Simulation summary

According to Hartree-Fock, AgCdHgGaTe4 (space group No. 82) has a computed electronic band gap of 6.32 eV.
According to HISS, TiCu5 (space group No. 65) (on the lattice of TiPt5) has a computed electronic band gap of 0.00 eV.
At the HSE12 level, Ti2ZnGa (space group No. 139) shows a computed electronic band gap of 0.00 eV.
At the MS-B86bl level, ordered Ga0.75Al0.25N (space group No. 215) (+2.4% biaxial strain in the (001) plane) shows a computed electronic band gap of 2.08 eV. As measured, Ga0.75Al0.25N (alloy, P63mc) has a band gap of 3.95 eV (film, 106 nm, 300 K, spectroscopic ellipsometry).